| compound | space group | system | theory | remark | result | experiment |
|---|---|---|---|---|---|---|
| W2Mo2Se7Te | No. 6 | - | GLLB-SC | - | computed smallest direct gap 1.563 eV | - |
| zirconium silicate | No. 119 | (100)-oriented surface, 9.3 Å film | RPBE | - | computed smallest direct gap 3.100 eV | - |
| SnSiO4 | No. 65 | - | PBEsol | - | shear modulus (Hill average) 128.6 GPa; Young's modulus (Hill average) 327.8 GPa | - |
| InGa4P5 | No. 8 | V(Ga)^0 defect (site 3 of 4), 30-atom cell | PBEsol | - | largest spin moment on one atom 0.120 μB | - |
| Ba3SrTa2O9 | P-3m1 | - | r2SCAN | - | volume 15.6 Å³ per atom | Ba3SrTa2O9 (P63/mmc): volume = 16.34 Å³/atom (diffraction) |
| In4Ga3AlN8 | P3m1 | neutral In vacancy (site 2 of 4), 48-atom cell | PBEsol | doubtful: the moment doesn't fit the electron count, so bands are partly filled on this k-mesh | net spin moment of the cell 2.573 μB; largest spin moment on one atom 0.529 μB | - |
| NbWMo | No. 42 | (010)-oriented surface, 11.3 Å film | PET-OMat-S (machine-learned potential) | - | surface energy 2.73 J/m² | - |
| Sn3SSe5 | - | Bi substituting for Se (site 4 of 5) in a sheet, 1 in 15 | vdW-DF2 | doubtful | work function 5.49 eV | - |
| YScPt2Bi2 | No. 115 | - | PET-OMat-S (machine-learned potential) | - | volume 24.4 Å³ per atom | - |
| GeSiO4 | No. 18 | - | PBE | - | computed band gap 2.95 eV | - |
| InGaBi2 | P-4m2 | (001) surface, 14.2 Å film | PET-OMat-S (machine-learned potential) | - | surface energy 0.17 J/m² | - |
| RhPd2 | No. 164 | - | PBE | - | density of states within about 0.2 eV of the Fermi level 2.007 states/eV per atom; mean Fermi velocity 2.811 10⁵ m/s | - |
| ZrSn2S6 | No. 164 | Ta(Zr) defect, 1 in 4 | LDA | doubtful | net spin moment of the cell 0.055 μB; largest spin moment on one atom 0.014 μB | - |
| TaSi3C2Ge2 | No. 6 | Si(Ge)^0 defect (2-fold site), 32-atom cell | PBE | - | mean outward shift of the defect site's first shell of neighbours -0.062 Å; largest shift of a host atom 0.062 Å | - |
| ScAl3N4 | Cm | (010) surface, 6.5 Å film | PBE | - | mean distance to the nearest neighbour 1.863 Å; distance between the film's outermost nuclei 5.226 Å; shortest distance between two atoms 1.806 Å | - |
| L12 TiNi3 | No. 221 | (111)-oriented surface, 4.1 Å film | r2SCAN+rVV10 | - | work function 4.80 eV | - |
| HfZr3Pt4Ge4 | No. 215 | - | PET-OMat-S (machine-learned potential) | - | shear modulus (Hill average) 56.58 GPa; Young's modulus (Hill average) 149.8 GPa; highest zone-centre vibration of the computed cell 230.2 cm⁻¹; energy of mixing from ZrPtGe and HfPtGe in the F-43m structure -0.528 meV/atom; Poisson's ratio (Hill average) 0.324; longitudinal speed of sound in a polycrystal 4.524 km/s | - |
| MgCdSSe | No. 160 | (11-20)-oriented surface, 8.3 Å film | PBEsol | - | mean distance to the nearest neighbour 2.453 Å; distance between the film's outermost nuclei 6.738 Å; shortest distance between two atoms 2.380 Å | - |
| NbWCo4 | No. 216 | - | PBEsol | - | density of states within about 0.4 eV of the Fermi level 1.572 states/eV per atom; spin polarisation near the Fermi level -5.92 %; largest spin moment on one atom 0.231 μB | - |
| Hf2AuAl3 | No. 166 | Al(Hf)^0 defect, 24-atom cell, from the pure elements | PBE | doubtful: it includes the strain energy of another functional's geometry | formation energy 1.39 eV | - |
| In3AlGa2P6 | No. 157 | - | PBE0 | - | computed widest gap near the Fermi level 2.659 eV; computed gap between filled and empty levels 2.659 eV | - |
| HfSn3Si2Ge2O16 | No. 25 | - | PBEsol | - | mean distance from Hf to its 6 nearest neighbours 2.046 Å | - |
| CoNi3Si8 | No. 221 | Zn(Ni) defect, 1 in 6 | rSCAN | doubtful: it includes the strain energy of another functional's geometry | substitution energy 3.38 eV | - |
| ZrTiSi2 | No. 31 | (100)-oriented surface, 7.4 Å film | PBE | - | density of states within about 0.2 eV of the Fermi level 0.583 states/eV per atom | - |
| CoCu2 | No. 139 | (110)-oriented surface, 8.7 Å film | PBEsol | - | net magnetic moment 0.56 μB per atom | - |
| Y2HfO5 | No. 63 | - | HSE06@PBE | - | computed smallest direct gap 5.965 eV | - |
| FePt4Ni3 | P-4m2 | - | AM05 | - | density of states within about 0.4 eV of the Fermi level 1.209 states/eV per atom; spin polarisation near the Fermi level -31.76 %; largest spin moment on one atom 2.924 μB | - |
| Ti2CSn MAX phase | P63/mmc | neutral Ti vacancy, 32-atom cell, from the pure elements | LDA | doubtful: it includes the strain energy of another functional's geometry | formation energy 4.34 eV | - |
| 1T-CrTe2 | P-3m1 | Br substituting for Te, 1 in 18 | rev-vdW-DF2 | - | density of states within about 0.4 eV of the Fermi level 0.496 states/eV per atom; spin polarisation near the Fermi level 47.49 %; net spin moment of the cell 22.26 μB; largest spin moment on one atom 2.800 μB | - |
| zinc-blende SnGe | - | (110)-oriented surface, 8.6 Å film, hydrogen-capped | PET-OMAD-S (machine-learned potential) | - | surface energy relative to the bulk and H2 molecules 0.420 J/m² | - |
| Pd2TeSe3 | No. 4 | - | rev-vdW-DF2 | - | volume 21.3 Å³ per atom | - |
| ScInN2 | - | slab model of the (110) surface, about 9 Å thick ({100} on the underlying cubic axes), with Y for the outermost Sc | LDA | - | work function 3.69 eV | - |